DFT results

SevenNet-0 (machine-learned potential) gives MoN (space group #194) (-2.4% (112̄0) biaxial strain) a volume of 10.0 Å^3/atom. Experiment gives unstrained MoN (P63mc) a volume of 10.01 Å³/atom (diffraction).
DFT-PBEsol gives CsHS (space group #11) a volume of 29.5 Å^3/atom.
PET-OMat-S (machine-learned potential) gives Pd₂TaZn (space group #69) a volume of 15.4 Å^3/atom.
vdW-DF2 gives AsC₂Hf₄Si (space group #187) a volume of 16.7 Å^3/atom.
r²SCAN+D3(BJ) predicts that La₂SSb (space group #12) has a volume of 30.3 Å^3/atom.
HSE06+D3 gives Cl₃P (space group #173) (external pressure of 1.5 GPa) a volume of 27.0 Å^3/atom.
DFT-HSE06 gives Al₃Ni₂Pd (space group #123) a volume of 12.6 Å^3/atom.
DFT-HSE06 gives GeMnRhRu (space group #216) a volume of 13.6 Å^3/atom.
DFT-r2SCAN predicts that AgInSe2 (space group R-3m) (+0.75% biaxial strain in the (11-20) plane) has a volume of 22.8 Å^3/atom. In experiments on unstrained AgInSe2 (I-42d), the volume is 27.27 Å³/atom (diffraction).
DFT-PBEsol predicts that Hf2PdSb3 (space group P-4m2) has a volume of 21.5 Å^3/atom.
CHGNet 0.3.0+D3(BJ) (machine-learned potential) gives γ-nitrogen (N) (external pressure of 1 GPa) (remark: doubtful: it relaxed to a cell whose proportions differ from the given one's by over 8%) a volume of 17.2 Å^3/atom.
PET-MAD-S 1.6 (machine-learned potential) predicts that Cd4STe3 (space group P3m1) has a volume of 32.6 Å^3/atom.